Simulation summary

NaLaSb2 [#194] by r2SCAN+rVV10 -> average volume per atom 32.7 A^3/atom
Ca7As3 [P63mc] by PBE -> ΔEf -0.85 eV per atom
MgGa2Te4 [#82] by r2SCAN -> bulk modulus B 30 GPa
AlSnO2N [#9] by PBE -> G-modulus 91.8 GPa, elastic modulus 235 GPa
N-phase sodium niobate by r2SCAN+U -> ΔEf -2.83 eV per atom; vs expt.: NaNbO3 (orthorhombic perovskite, Pbcm): formation enthalpy -1299 kJ/mol (powder, 298 K, oxide melt solution calorimetry with thermochemical cycle)
EuIrGaSn [#38] by LDA -> calculated Eg 0.00 eV
scheelite-type lanthanum arsenate by HSE06 -> calculated minimum vertical gap between the valence and conduction bands 6.28 eV
NbRh3 [Pm-3m], no spin by r2SCAN -> theoretical density 11.54 g/cm^3, E_coh per atom 6.26 eV per atom, density of states at the Fermi level 0.50 per eV per atom
NaPt4As2 [Amm2] by r2SCAN -> average volume per atom 20.2 A^3/atom
SrZnSi2O6 [C2/c] by PBE -> calculated Eg 4.03 eV
Na2PdH4 [#139] by r2SCANh -> ΔEf -0.34 eV per atom
Mn(HF2)2 [Fddd] by r2SCAN+U+rVV10 -> average volume per atom 9.1 A^3/atom